DFT results

Formula & Space group & System & Method & Remark & Result & experimental value \\
\hline
C$_9$H$_5$N & P$\bar{1}$, triclinic & - & DFT (LDA) & - & theoretical smallest direct gap 2.896 eV & - \\
Ca$_3$In$_2$O$_6$ & I4/mmm, tetragonal & at 6 GPa & RS-DDH & - & theoretical smallest direct gap 4.307 eV; median energy of the optical transitions 10.16 eV & - \\
silicon diselenide & P2$_1$/c, monoclinic & -3% uniaxial deformation along [010] & DFT-PBEsol & - & theoretical smallest direct gap 1.978 eV & - \\
La2AlInO6 & R-3 & - & MS2 & - & theoretical smallest direct gap 4.677 eV & - \\
monoclinic Ca6STeSe4 & C2/m, No. 12 & - & DFT-r2SCAN & - & theoretical smallest direct gap 2.962 eV & - \\
C10H24P2O4 & C2/m & +2% uniaxial strain along [001] & RS-DDH & - & theoretical smallest direct gap 7.109 eV & - \\
ε-Bi2O3 & Pccn & +2% uniaxial strain along [100] & DD-RSH-CAM & - & theoretical smallest direct gap 3.770 eV; median energy of the optical transitions 7.665 eV & unstrained Bi2O3 (β, tetragonal, P-421c): band gap 2.58 eV \\
LiAuH$_2$S$_2$ & Pm, monoclinic & - & DFT-PBEsol & - & theoretical smallest direct gap 0.714 eV & - \\
Sr3Al2O6 & R-3c & - & MS1 & - & theoretical smallest direct gap 3.123 eV & Sr3Al2O6 (Pa-3): band gap 6.3 eV \\
KSeO$_4$ & P$\bar{1}$, triclinic & +1.5% uniaxial deformation along [100] & DFT-r2SCAN & - & theoretical smallest direct gap 4.052 eV & - \\
Sr2Pb4O4BrCl3 & P1 & - & GW (G0W0 from r²SCAN) & - & theoretical smallest direct gap 3.643 eV & - \\
Pb$_2$Cd$_2$S$_3$Se & Pmm2, orthorhombic & - & CAM-B3LYP & - & theoretical smallest direct gap 4.300 eV; median energy of the optical transitions 8.130 eV & - \\
BeCdSeTe & P3m1, trigonal & - & GW (G0W0 from r²SCAN) & - & theoretical smallest direct gap 2.512 eV & - \\
RbYbSe$_2$ & R$\bar{3}$m, rhombohedral & under biaxial strain of -0.5% in the (0001) plane & CAM-B3LYP & 4f levels left out & theoretical smallest direct gap 6.246 eV & - \\
WMo$_3$SSe$_7$ & P3m1, trigonal & - & DFT-HSE06 & - & theoretical smallest direct gap 1.190 eV & - \\
Ba$_2$Lu$_2$O$_5$ & Ima2, orthorhombic & - & TPSSh & - & theoretical smallest direct gap 3.405 eV & - \\
RbKCu$_2$C$_4$ & P$\bar{4}$m2, tetragonal & at 2 GPa & DFT-HSE06 & - & theoretical smallest direct gap 3.060 eV & - \\
Ga$_6$AlInAs$_7$Sb & Cm, monoclinic & - & LAK & - & theoretical smallest direct gap 1.030 eV & - \\
Sn$_3$SiS$_4$Se$_4$ & P2/m, monoclinic & - & DFT (LDA) & - & theoretical smallest direct gap 0.893 eV & - \\
Fr$_4$K$_2$ICl$_5$ & P$\bar{3}$m1, trigonal & at 6 GPa & HSEsol & - & theoretical smallest direct gap 4.112 eV & - \\
C$_6$H$_{18}$Si$_2$Po & C2/c, monoclinic & - & HSE06+D3 & - & theoretical smallest direct gap 4.492 eV & - \\
Ga2CS & I-42d & - & MS2 & - & theoretical smallest direct gap 1.994 eV & - \\
InGaCdO4 & R3m & on the lattice of InGaZnO4 & DFT-PBEsol & - & theoretical smallest direct gap 1.035 eV & - \\
Li2TeCl6 & P-31m & +3% uniaxial strain along [1-100] & DSH & - & theoretical smallest direct gap 4.479 eV & - \\
C$_6$H$_2$Cl$_2$O$_4$ & P2$_1$/c, monoclinic & at 1.5 GPa & HSE06+D3(BJ) & - & theoretical smallest direct gap 1.924 eV; hole mass (harmonic mean over directions) 2.559 m_e & - \\
BaRhO$_6$Br & P312, trigonal & lattice parameters set to BaRhO$_6$I values & DFT-HSE06 & - & theoretical smallest direct gap 1.801 eV & - \\
MgAl2O4 spinel & Fd-3m & +0.75% uniaxial strain along [111] & DFT (LDA) & - & theoretical smallest direct gap 5.254 eV & - \\
Rb$_3$TlNa$_2$Li$_2$Te$_4$ & Fmm2, orthorhombic & - & SCAN & - & theoretical smallest direct gap 2.397 eV & - \\
ZnSnSCl$_2$ & Cmcm, orthorhombic & +0.8% uniaxial deformation along [001] & DFT-HSE06 & - & theoretical smallest direct gap 3.438 eV & - \\
GeSnO$_3$ & R3m, rhombohedral & - & DFT-PBEsol & - & theoretical smallest direct gap 2.257 eV & - \\
Ruddlesden-Popper Ca$_3$Ti$_2$O$_7$ & - & at 5 GPa & DFT-PBEsol & - & theoretical smallest direct gap 2.597 eV & Ca3Ti2O7 (Cmc21) at ambient pressure: band gap 3.94 eV (single crystal, 300 K, optical absorption) \\
urea (CH4N2O) & P-421m & at 3 GPa & MGGAC & - & theoretical smallest direct gap 6.290 eV & CH4N2O (P-421m) at ambient pressure: optical gap 6.18 eV (optical data) \\